{"compound": "AlLa2O6Sc", "space_group": "R3", "system": "neutral Al self-interstitial (Al_i), 30 atoms per supercell, pure elements as reference", "method": "r2SCAN", "formation energy [eV]": 2.34}
{"compound": "BaNi2SbSn", "space_group": "P4/nmm", "system": "substitutional Mg impurity at the Sn site (Mg_Sn), 25% Mg doping", "method": "PBEsol+DMFT", "largest lasting moment of a d shell in the paramagnet [μB]": 0.154, "largest instantaneous moment of a d shell [μB]": 0.970}
{"compound": "Sb8Te3", "space_group": "C2/m", "system": "neutral Sb self-interstitial (Sb_i), supercell of 33 atoms, under antimony-rich conditions", "method": "rev-vdW-DF2", "remark": "doubtful: it includes the strain energy of another functional's geometry", "formation energy [eV]": 2.70}
{"compound": "InGa3As4", "space_group": "P3m1", "system": "neutral Ga vacancy (site 2 of 3), 32-atom cell, from the pure elements", "method": "r2SCAN+D3(BJ)", "remark": "doubtful", "formation energy [eV]": 3.59}
{"compound": "Mo3Pd2N", "space_group": "P4132", "system": "(001) surface, 10.2 Å film", "method": "PBEsol", "work function [eV]": 4.46}
{"compound": "Bi2OS2", "space_group": "Cmc21", "system": "neutral S vacancy (V_S) (9-fold site), calculated in a cell of 30 atoms", "method": "HSE06", "theoretical widest gap near the Fermi level [eV]": 0.948, "theoretical gap between filled and empty levels [eV]": 0.948, "observed": "undoped Bi2OS2 (tetragonal layered, CeOBiS2 type, P4/nmm): band gap 0.99 eV (powder, diffuse reflectance)"}
{"compound": "H4MgSr", "space_group": "Cmc21", "system": "(010) surface plane, slab thickness = 13.3 Å", "method": "sX-LDA", "electron affinity [eV]": 2.12}
{"compound": "Ge3Si10Sn3", "space_group": "Cm", "system": "substitutional As impurity at the Ge site (As_Ge) (site 1 of 3), 1-in-6 replacement", "method": "PBEsol", "density of states within about 0.4 eV of the Fermi level [states/eV per atom]": 0.171}